Calculated properties

Compound; Space group; System; Theory; Result; experiment
A15 Ta3Au; -; -; EAM (force field); volume 18.9 Å³ per atom; volume = 17.78 Å³/atom (diffraction)
lithium thiogallate (11-20); #156; thickness t = 15.2 Å; DFT-LDA; electron affinity 4.56 eV; -
LuSi2TaO8; #119; -; HSE06@PBE; calculated band gap 5.58 eV; -
hexagonal close-packed osmium; -; Ag at a substitutional site (AgOs), 4.17% Ag-doped, under +1.5% (0001) epitaxial strain; r²SCAN; density of states within about 0.4 eV of the Fermi level 0.641 states/eV per atom; -